First-principles data

When LaRu2P2 (I4/mmm) is calculated with BLYP, the volume is 19.1 Å³ per atom.

We ran LDA on Au4Ga7Al (Amm2) (remark: doubtful: it includes the strain energy of another functional's geometry) and found that its formation energy is -0.27 eV per atom.

We ran MACE-MPA-0 (machine-learned potential) on rhombohedral TiBiFe2O6 (R3) (remark: not the ground state) and found that its volume is 12.2 Å³ per atom.

We ran SCAN on hexagonal WO3 (P6/mmm) (uniaxial [0001] strain of +1.6%) and found that its calculated band gap is 0.86 eV. When WO3 (hexagonal, P6/mmm) is measured, the band gap is 2.74 eV (nanostructure, UV-vis diffuse reflectance).